When a 2D form of Sn3PbO4 (in-plane uniaxial ε = -0.8%, ⊥ shortest lattice translation) is calculated with PET-MAD-S 1.6 (machine-learned potential) (remark: without LO-TO splitting), the highest zone-center phonon is 550 cm⁻¹.
When selenium (No. 152) (+2% strain applied along the [0001] axis) is calculated with PET-OMat-S+D3(BJ) (machine-learned potential) (remark: without LO-TO splitting), the highest zone-center phonon is 203 cm⁻¹. Experiment gives unstrained Se (trigonal, P3121) a highest zone-centre phonon of 237 cm⁻¹ (A1 Raman).
We ran SevenNet-0 (machine-learned potential) on Pb3CdSn2Te6 (No. 65) (remark: without LO-TO splitting) and found that its highest zone-center phonon is 113 cm⁻¹.
When BaZnFeH6 (No. 216) is calculated with PBEsol (remark: without LO-TO splitting), the highest zone-center phonon is 1721 cm⁻¹.
We ran LDA on trigonal GST-225 ((0001)-plane biaxial strain: -0.8%) (remark: without LO-TO splitting) and found that its highest zone-center phonon is 175 cm⁻¹. Measurements on unstrained Ge2Sb2Te5 (alloy, P-3m1) find a highest zone-centre phonon of 173.4 cm⁻¹ (Raman scattering at 633 nm).
When GaAl2N3 (Immm) is calculated with PBE (remark: without LO-TO splitting), the highest zone-center phonon is 630 cm⁻¹.
We ran PBE on w-BN (P63mc) (at 4 GPa) (remark: without LO-TO splitting) and found that its highest zone-center phonon is 1121 cm⁻¹. In the lab, BN (hexagonal, P63/mmc) at ambient pressure shows a highest zone-centre phonon of 1370 cm⁻¹ (Lorentz oscillator parameters from literature infrared data).
When a 2D form of InGaS2 is calculated with PET-MAD-S 1.6+D3(BJ) (machine-learned potential) (remark: without LO-TO splitting), the highest zone-center phonon is 335 cm⁻¹.
When beta-brass (CuZn) (5 GPa) is calculated with PBE (remark: without LO-TO splitting), the highest zone-center phonon is 213 cm⁻¹.
We ran LDA on tin(IV) nitride (No. 220) (remark: without LO-TO splitting) and found that its highest zone-center phonon is 734 cm⁻¹.
When Mo3Al5 (No. 123) is calculated with MACE-MPA-0 (machine-learned potential) (remark: without LO-TO splitting), the highest zone-center phonon is 312 cm⁻¹.
We ran PET-MAD-S 1.6 (machine-learned potential) on Ir2ZnSi2 (No. 164) (remark: without LO-TO splitting) and found that its highest zone-center phonon is 351 cm⁻¹.